Computed values

At the PBEsol level, Mg2Hg4S2TeSe3 (space group Cm) shows a mean atomic volume of 27.6 Å³/atom.
According to HSE06, Ta4Nb4Pb (space group Imm2) has a mean atomic volume of 18.7 Å³/atom.
According to r2SCAN, Mg2GeSi2O8 (space group C2/m) has a mean atomic volume of 10.4 Å³/atom.
According to PET-OMat-S (machine-learned potential), Sc4Ir2In (space group C2/m) has a mean atomic volume of 20.2 Å³/atom.
At the HSE06+D3 level, In2AlTeSe2 (space group Cm) shows a mean atomic volume of 30.5 Å³/atom.
According to SG4, Zn2AlIn3Si2N8 (space group C2) has a mean atomic volume of 12.0 Å³/atom.
According to r2SCAN, PtNiCu2 (space group P4mm) (remark: doubtful) has a mean atomic volume of 12.3 Å³/atom.
According to PBEsol, Cu12AlSn3 (space group P-6m2) has a mean atomic volume of 13.5 Å³/atom.
At the r2SCAN level, SnPbSi8Ge8C2 (space group P1) shows a mean atomic volume of 20.1 Å³/atom.
At the r2SCAN+D3(BJ) level, TaMoS3Se (space group Cm) shows a mean atomic volume of 19.1 Å³/atom.
According to EAM (force field), TaTiNi10 (space group C2/m) has a mean atomic volume of 11.7 Å³/atom.
According to PET-OMAD-S (machine-learned potential), fluorite-type PtSn2 has a mean atomic volume of 22.4 Å³/atom. Measurements on it find a volume of 22.19 Å³/atom (diffraction).
At the PBEsol level, Be8Se7O (space group P3m1) shows a mean atomic volume of 15.4 Å³/atom.
At the PET-OMat-S (machine-learned potential) level, Co2VGe2 (space group I4/mmm) shows a mean atomic volume of 13.8 Å³/atom.
At the EAM (force field) level, Ti2W (space group P21/m) shows a mean atomic volume of 17.2 Å³/atom.
According to r2SCAN, FeB-type HfSi (space group Pnma) has a mean atomic volume of 16.9 Å³/atom. In the lab, it shows a volume of 16.97 Å³/atom (diffraction).
At the r2SCAN level, BeAg2Cl4 (space group I-42m) shows a mean atomic volume of 25.8 Å³/atom.
According to r2SCAN, CoPd2PtSe6 (space group R-3) has a mean atomic volume of 19.5 Å³/atom.
At the PBEsol level, IrB (space group Pnma) shows a mean atomic volume of 11.1 Å³/atom.
According to SOGGA, Rh3Sn (space group Fmmm) has a mean atomic volume of 14.7 Å³/atom.
According to TM, Ba2SrAu3O6 (space group C2/m) has a mean atomic volume of 21.9 Å³/atom.
At the MACE-MPA-0 (machine-learned potential) level, RhMoO5 (space group Pmma) shows a mean atomic volume of 12.0 Å³/atom.
According to r2SCAN+rVV10, LaCuNiGe2 (space group P4/nmm) has a mean atomic volume of 17.3 Å³/atom.
At the HSE06 level, Sr4CaCdN2Bi2 (space group P4/mmm) shows a mean atomic volume of 26.1 Å³/atom.